First-principles data

Ti6FeIn2 in P-62m, Hf substituting for Ti (13-fold site), 1 in 18; r2SCAN-L (remark: doubtful: it includes the strain energy of another functional's geometry); ΔE_sub: 0.04 eV
Hg2Mg7ZnSe2Te8 in Cm; HSE; computed bandgap: 1.47 eV
ScGeSb3Te7 in P3m1, neutral Te vacancy (site 7 of 7), 36-atom cell; TASK (remark: doubtful); net spin magnetic moment per cell: 0.234 μB; largest on-site spin moment: 0.043 μB
(110) cubic CoPtZn2 surface in Fm-3m, cubic, 8.3 Å film; GGA-PBEsol; work function φ: 4.80 eV
monoclinic ZrSeTe in Cm, monoclinic, free-standing 2D crystal, 2 layers; rVV10; work function φ: 5.09 eV
K2BaMnV2O8 in P-3m1; PBEsol+DMFT; max. long-lived d moment (PM state): 4.771 μB; maximum equal-time d-shell moment: 4.795 μB
monoclinic ordered Hf0.2Zr0.8C in C2/m, monoclinic, neutral V_C defect (site 1 of 3), 30-atom cell; BEEF-vdW; near-Fermi-level density of states (DOS, window half-width ≈ 0.4 eV): 0.174 states/eV per atom
tetragonal Nb5S4 in I4/m, tetragonal; PET-MAD-S 1.6 (machine-learned potential); lowest optical phonon frequency at Γ (imaginary shown as negative): 117.8 1/cm
Zn2In2PNO2 in Pm; SevenNet-l3i5 (machine-learned potential); ΔHf: -0.64 eV per atom
rhombohedral potassium tantalate (KTaO3) in R-3, rhombohedral, (10-11) face, 13.6 Å film; optB86b-vdW; computed lowest direct band-gap energy E_dir: 4.178 eV; vs observed: bulk KTaO3 (Pm-3m): smallest direct gap = 4.35 eV (single crystal, spectroscopic ellipsometry)
Sc3Mo4 in I4/mmm, (100) surface, 7.9 Å film; r²SCAN; surface energy per unit area: 2.22 J m⁻²
InSiCN in P3m1; WC; V/N: 12.5 Å3/atom
cubic TiAgCu4 in F-43m, cubic, Au_Cu defect, 1 in 16; PET-OMat-S (machine-learned potential); ΔE_sub: -0.04 eV
TaAs2 in C2/m, (010) surface, 10.1 Å film; r2SCAN+SOC (remark: doubtful: it includes the strain energy of another functional's geometry); surface energy per unit area: 1.75 J m⁻²
SnSi4C in Imm2; r²SCAN; cell parameter a: 3.667 Å; b-axis length: 3.778 Å; unit-cell parameter c: 16.04 Å; volumetric mass density: 3.633 g/cc; average nearest-neighbor distance ⟨dNN⟩: 2.220 Å; minimum interatomic distance: 2.060 Å
(100) tetragonal Rh4CoNi4 surface in I4/mmm, tetragonal, 7.6 Å film; GGA-PBEsol (remark: doubtful); near-Fermi-level density of states (DOS, window half-width ≈ 0.2 eV): 1.629 states/eV per atom; largest on-site spin moment: 1.840 μB
monoclinic calcium strontium orthosilicate (SrCaSiO4) in P2_1/m, monoclinic; HSE; computed largest energy gap near the Fermi level: 6.356 eV; computed energy gap between occupied and unoccupied states: 6.356 eV
UPO4Cl in Cmcm, S substituting for Cl, 1 in 4; GGA-PBEsol; net spin magnetic moment per cell: 7 μB; largest on-site spin moment: 1.579 μB
orthorhombic Ca2CuGa3Al4 in C222, orthorhombic, In_Ga defect (5-fold site), 1 in 9; HSE; near-Fermi-level density of states (DOS, window half-width ≈ 0.4 eV): 0.220 states/eV per atom
cubic Ir7Zn in Fm-3m, cubic; HISS (remark: doubtful); near-Fermi-level density of states (DOS, window half-width ≈ 0.4 eV): 0.456 states/eV per atom
monoclinic ordered Hf0.25Ti0.75Ge0.5Si1.5 in C2, monoclinic, Sb_Ge defect (10-fold site), 1 in 6; GGA-PBEsol; ΔE_sub: 0.74 eV
tetragonal BaIr2Sn2 in I4/mmm, tetragonal; r²SCAN; V/N: 24.1 Å3/atom
hexagonal iron diboride (FeB2) in P6_3/mmc, hexagonal, (10-10) face, 4.8 Å film; optPBE-vdW; net magnetic moment μ: 0.17 Bohr magnetons per atom
Ti3Ta2NbRu6 in P4mm, neutral Ta vacancy (next to 8 Ru, 4 Ta and 2 Ti), 24-atom cell; TM; near-Fermi-level density of states (DOS, window half-width ≈ 0.4 eV): 0.405 states/eV per atom
orthorhombic TiCoAl4 in Amm2, orthorhombic, neutral V_Co defect, 36-atom cell; vdW-DF2; near-Fermi-level density of states (DOS, window half-width ≈ 0.4 eV): 0.563 states/eV per atom
O3-type sodium titanium disulfide, neutral Na_i defect, 28-atom cell; r²SCAN; maximum displacement of a host atom from its unrelaxed position: 0.431 Å
CuAuO2 in P63/mmc, S substituting for O, 1 in 16; BEEF-vdW (remark: doubtful: it includes the strain energy of another functional's geometry); ΔE_sub: 1.38 eV
Fe3Al2Si3 in P-1, Sn substituting for Si (6-fold site), 1 in 12; HSE; ΔE_sub: 1.79 eV
triclinic TiMo3S6Te2 in P1, triclinic, neutral Te_i defect, 24-atom cell, from the pure elements; LDA (remark: doubtful: it includes the strain energy of another functional's geometry); E_form: 2.34 eV
rhombohedral vanadium aluminum carbide (V2AlC) in R3m, rhombohedral, (11-20) face, 7.2 Å film; r2SCAN+D3(BJ)-ATM; work function φ: 3.74 eV
rhombohedral LiDySe2 in R-3m, rhombohedral; GGA-PBEsol; near-Fermi-level density of states (DOS, window half-width ≈ 0.2 eV): 1.532 states/eV per atom; average band velocity magnitude at EF: 0.482 10⁵ m/s; spin polarization ratio near the Fermi energy: -98.06 %; largest on-site spin moment: 4.799 μB
triclinic KSn2Se2S2 in P1, triclinic; r²SCAN; V/N: 31.7 Å3/atom